Calculated properties

OSZn2 [P-4m2]; AM05; V/N: 15 A^3/atom
Pt5NiGe3Si [Amm2], (010) surface, 6.9 Å film; r2SCAN; surface energy per unit area: 1.2 J/m²
Cl4I2Li3Na3 [P2/m], (110) surface plane, 10.4 Å film; HSE06@PBE; electron affinity (EA): 2.2 eV
Nb [I4/mmm], neutral interstitial Nb, under +1.5% of biaxial strain in the (001) plane, 32-atom cell, from the pure elements; r2SCAN+D3(BJ) (remark: doubtful: it includes the strain energy of another functional's geometry); defect formation enthalpy ΔHf: 5.0 eV
Nb4CP3 [P3m1], neutral Nb vacancy (site 7 of 8), 48-atom cell, from the pure elements; MACE-MPA-0 (machine-learned potential); defect formation enthalpy ΔHf: 2.1 eV
AlBGaInSb4 [Cm]; r2SCAN; density of states within about 0.4 eV of the Fermi energy: 0.076 states/eV per atom
Sr2PdO3, (001) film, about 13 Å thick; HSE06@PBE; electron affinity (EA): 2.0 eV
MoW3 [P2/m], neutral missing Mo atom, 32-atom cell, Mo-rich; PET-OMat-S (machine-learned potential); defect formation enthalpy ΔHf: 3.2 eV
PdSeS [P21/c], (010) surface, 11.4 Å film; PBEsol; mean nearest-neighbour (NN) spacing: 2.266 angstrom; separation of the film's two opposite outermost atomic planes: 10.57 angstrom; closest atom–atom distance: 2.080 angstrom
zinc-blende AlP [F-43m]; PET-MAD-S 1.6 (machine-learned potential); V/N: 21 A^3/atom
CeIr3 [R-3m]; PBEsol; calculated VBM–CBM gap: 0.0 eV; vs lab value: band gap = 0 eV (a metal, no gap)
AsGa2In2P3 [Cmm2], Sb atom occupying an As lattice site, 1 in 4; r2SCAN; cell parameter a: 8.100 angstrom; unit-cell parameter b: 8.136 angstrom; c-axis lattice parameter: 5.797 angstrom; average nearest-neighbor distance at the 4-coordinate dopant site: 2.662 angstrom; relative change in volume per atom: 1.488 %
GeN8Si4Zr [C2/m]; PBEsol; mean clamped-ion dielectric constant: 6.830
BaO3Ti [Pm], neutral missing Ba atom, 30-atom cell, from the pure elements; PBE; defect formation enthalpy ΔHf: 8.6 eV
N2NbV [P3m1], (11-20) surface plane, 6.1 Å film; PET-OMat-S (machine-learned potential); surface energy per unit area: 1.3 J/m²
NiSi [Pmmn]; LDA; density of states within about 0.4 eV of the Fermi energy: 0.289 states/eV per atom
GeS, freestanding sheet; HSE06; valence band maximum below the vacuum level: 4.8 eV
B1 PbS; PBE; calculated maximum bandgap in the neighbourhood of the Fermi energy: 0.430 eV; calculated electronic gap between occupied and empty levels: 0.430 eV; vs lab value: band gap = 0.41 eV (bulk)
GeSb4Se6SnTe2, freestanding sheet; PBEsol; mean nearest-neighbour (NN) spacing: 2.825 angstrom; height difference Δz between the highest and lowest atoms: 10.56 angstrom; cell parameter a: 4.068 angstrom; unit-cell parameter b: 7.066 angstrom; mean nearest-neighbour (NN) distance of tellurium for a coordination number of 3: 2.948 angstrom; mean nearest-neighbour (NN) distance of selenium for a coordination number of 3: 2.833 angstrom
Al3GaN4 [Pmc21]; LDA; calculated maximum bandgap in the neighbourhood of the Fermi energy: 3.525 eV; calculated electronic gap between occupied and empty levels: 3.525 eV; vs lab value: Al3GaN4 (alloy, P63mc): band gap = 5.2 eV (film, doped, 295 K, photoluminescence)
AlInLi2S4 [I-4], neutral In-on-Al antisite defect, 32-atom cell, from the pure elements; MACE-MPA-0+D3(BJ) (machine-learned potential); defect formation enthalpy ΔHf: 1.5 eV
HfN [P63/mmc], (10-10) surface plane, 8.2 Å film; MS2 (remark: doubtful: it includes the strain energy of another functional's geometry); surface energy per unit area: 2.4 J/m²
Al3BGa5N12Sc3 [P31m]; MACE-MPA-0 (machine-learned potential); VRH shear modulus G: 54.96 GPa; Young's modulus (Voigt–Reuss–Hill average): 147.6 GPa; highest phonon frequency at q = 0 for the cell used in the calculation: 745.8 cm-1; formation energy referenced to the P3m1 phases of ScGa2AlN4 and ScB2AlN4: -0.299 meV atom⁻¹; Poisson's ratio (Voigt–Reuss–Hill average): 0.342; longitudinal acoustic velocity (polycrystalline average): 7.154 km/s
InGa5N6 [P3m1], C substituting for N (site 1 of 6), 1 in 18; LDA (remark: doubtful: it includes the strain energy of another functional's geometry); energy of substitution: 4.2 eV